Calculated properties

Crystal  Space group  System  Method  Remark  Highest-frequency Γ mode without LO–TO splitting [cm⁻¹]  expt.
O3-type NaVS2  -  lattice fixed to that of NaCrS2  PET-OMat-S (machine-learned potential)  without LO-TO splitting  294  -
purple plague (Al2Au)  Fm-3m, #225  -  DFT (PBEsol)  without LO-TO splitting  265  -
Li2TaSbO6  C2/m, #12  -  DFT-LDA  without LO-TO splitting  785  -
WMo  Cmmm, #65  (001) biaxial strain, ε = -1.2%  DFT (PBE)  without LO-TO splitting  244  -
Pb2SnTiO6  P4mm  -  MACE-MPA-0 (machine-learned potential)  without LO-TO splitting  713  -
lead(II) carbonate  R3m, #160  -  DFT (PBE)  without LO-TO splitting  1337  PbCO3 (Pnma): highest zone-centre phonon = 1477 cm⁻¹ (298 K, Raman spectroscopy)
vanadium(IV) carbide  Fm-3m, #225  lattice fixed to that of NbC  MACE-MPA-0 (machine-learned potential)  without LO-TO splitting  50  -
InGaSeTe  R3m, #160  +2.4% equibiaxial strain in (0001), other strain components zero  PBE+D3(BJ)  without LO-TO splitting  240  -
Ba2NbRuO6  Fm-3m, #225  -  SevenNet-l3i5 (machine-learned potential)  without LO-TO splitting  687  -
zinc-blende InP  F-43m  +3% biaxial strain in the (001) plane, other dimensions held  CHGNet 0.3.0 (machine-learned potential)  without LO-TO splitting  202  unstrained InP (zinc blende (B3), F-43m): highest zone-centre phonon = 306.9 cm⁻¹ (confocal micro-Raman)
TiGe  P6_3/mmc, #194  -  MACE-MPA-0 (machine-learned potential)  without LO-TO splitting  282  -
LuTbTe2  R-3m  -  PET-OMat-S (machine-learned potential)  without LO-TO splitting  147  -
ZrTe2  P-3m1  -  PBE+D3(BJ)  without LO-TO splitting  225  -
Mg4TiN4  P-43m  -  DFT (PBE)  without LO-TO splitting  608  -
PbGe9  Imm2, #44  -  DFT (PBE)  without LO-TO splitting  263  -
rocksalt yttrium monoselenide  Fm-3m, #225  -  DFT (r2SCAN)  without LO-TO splitting  206  -
YGaN2  R-3m, #166  -  PET-MAD-S 1.6 (machine-learned potential)  without LO-TO splitting  626  -
InAlO3  I4/mcm  -  DFT (PBEsol)  without LO-TO splitting  880  -
Ta4CoAl7  Imm2, #44  -  MACE-MPA-0 (machine-learned potential)  without LO-TO splitting  343  -
InBPSb  R3m, #160  at 1.5 GPa  DFT (r2SCAN)  without LO-TO splitting  692  -
ScAl3C3  P6_3/mmc, #194  -  DFT (PBEsol)  without LO-TO splitting  789  -
SnSiO4  Cmmm, #65  +1% equibiaxial strain in (010), other strain components zero  SevenNet-l3i5 (machine-learned potential)  without LO-TO splitting  781  -
Al6C3O2  R-3m, #166  -  MACE-MPA-0 (machine-learned potential)  without LO-TO splitting  739  -
KCdSb  P4/nmm, #129  -  DFT (r2SCAN)  without LO-TO splitting  146  -
B5AlN6  P31m, #157  -  DFT (PBE)  without LO-TO splitting  1041  -
Au4InBi  R3, #146  uniaxially strained by +3% along [0001]  DFT-LDA  without LO-TO splitting  213  -
Sr2GaNbO6  P4/mmm, #123  -  SevenNet-l3i5 (machine-learned potential)  without LO-TO splitting  730  -
Ti4O7Te  Pmm2, #25  -  MACE-MPA-0 (machine-learned potential)  without LO-TO splitting  636  -
CdHgS2  P3m1, #156  +1.5% equibiaxial strain in (0001), other strain components zero  DFT (PBEsol)  without LO-TO splitting  278  -
Ba2SrTi3O9  Pmm2, #25  uniaxially strained by +2% along [010]  DFT (PBE)  without LO-TO splitting  669  -
GaAlAsSb  P3m1  -  PET-MAD-S 1.6 (machine-learned potential)  without LO-TO splitting  325  -
rock-salt RbBr  Fm-3m  -  revPBE  without LO-TO splitting  63  RbBr (Fm-3m): highest zone-centre phonon = 88 cm⁻¹ (film, far-infrared transmission)